HSE06@PBE predicts that AlBP2 (Pmm2) has a theoretical minimum direct band gap of 1.160 eV.
r²SCAN0 predicts that Ce3ZrO8 (cerium zirconium oxide) (C2/c) (biaxial ε_∥ = +3.6%, (010) plane) has a theoretical minimum direct band gap of 4.384 eV.
PBE+SOC predicts that YSbO4 (Cmmm) (7.5 GPa) has a theoretical minimum direct band gap of 1.512 eV.
optB86b-vdW gives InGaS2 (P-6m2) a theoretical minimum direct band gap of 1.004 eV.
DFT-PBEsol predicts that InGaPAs (P-4m2) has a theoretical minimum direct band gap of 0.380 eV.
DFT-PBE gives SnGe2Si7 (R3m) (+0.75% biaxial strain in the (0001) plane) (remark: doubtful: the gap is so narrow that the bands may be crossed or inverted) a theoretical minimum direct band gap of 0.227 eV.
DFT-PBE gives ordered KBr0.5I0.5 (P4/mmm) a theoretical minimum direct band gap of 4.024 eV.
HSE06@PBE gives senarmontite (Sb2O3) (biaxial ε_∥ = -0.5%, (001) plane) a theoretical minimum direct band gap of 4.177 eV. In the lab, unstrained Sb2O3 (Pccn) shows a band gap of 3.32 eV (powder, UV-Vis diffuse reflectance).